| Formula | Symmetry | Case | Method | Result | observed |
|---|---|---|---|---|---|
| Ga4In6KO16Tl | P2/m, monoclinic | - | DFT-r2SCAN | B_0 156 GPa | - |
| As2Mn | Pnnm, orthorhombic | - | DFT-r2SCAN | formation energy -0.28 eV per atom | - |
| IrSn4 | P3121, trigonal | (10-11) surface plane | DFT-r2SCAN | vacuum work function 4.22 eV | - |
| hexagonal Mg2Ni | P6222 | - | DFT-r2SCAN | B_0 71 GPa | - |
| O5V2 | P21/c, monoclinic | - | r2SCAN+U | theoretical energy gap 1.94 eV | O5V2 (Pmmn): band gap 2.06 eV (powder, diffuse reflectance) |
| Al16Ir19Si26 | I4/mmm, tetragonal | - | DFT-r2SCAN | atomic volume 15.1 A^3/atom | - |
| CaF6Sn | R-3, rhombohedral | - | r2SCAN+rVV10, without spin-orbit coupling, over all directions | CBM effective mass 0.72 m0 | - |
| cubic antiperovskite Mg3NSb | - | - | DFT-r2SCAN | ρ 4.23 g/cc; formation energy ΔE_cp relative to the most competing phases -37 meV per atom; cohesive energy (E_coh) 3.25 eV per atom | - |